Simulation summary

Within r2SCAN, V2Al5Ge5 (Cmcm) is found to have a V/N of 16.4 A^3/atom. Measurements on it find a volume of 16.61 Å³/atom (293 K, diffraction).
a (0001)-oriented HfZr$_2$N$_2$ surface (P$\bar{3}$m1) (sites: 2) was studied in RPA, on RPBE's structures, where its CO adsorption energy E$_{ads}$ calculated within the random-phase approximation (RPA) equals -3.10 eV.
a (100)-oriented Sr$_7$Pb$_3$N$_2$ surface (Cmmm) was studied in r2SCAN, where its E$_{vac}$ − E$_F$ equals 2.73 eV.
PdSe$_2$O$_5$ (C2/c) was studied in DD-r2SCANH with spin-orbit coupling, where its calculated electronic band gap equals 3.84 eV.
a (10$\bar{1}$1)-oriented hcp hafnium surface (P6$_3$/mmc) was studied in r2SCAN, where its E$_{vac}$ − E$_F$ equals 3.96 eV. In the lab, Hf (hcp, P63/mmc) shows a work function of 3.9 eV (photoemission).
Within r2SCAN, Si$_2$BP (I$\bar{4}$2d) is found to have a total (electronic + ionic) dielectric constant ε$_0$ for screening of a point charge of 11.8.
Zn$_2$VN$_3$ (Cmc2$_1$) was studied in derived from a search for surface states (r2SCAN), where its semilocal E$_g$(surface)/E$_g$(bulk) equals 97 %.
Within an optimally tuned hybrid (PBE-based, with a spin-orbit correction), Sr$_2$SeBr$_2$ (P$\bar{3}$m1) is found to have a calculated energy difference ΔE$_g$ between the smallest direct and fundamental band gaps using the optimally tuned (OT) hybrid of 0.36 eV.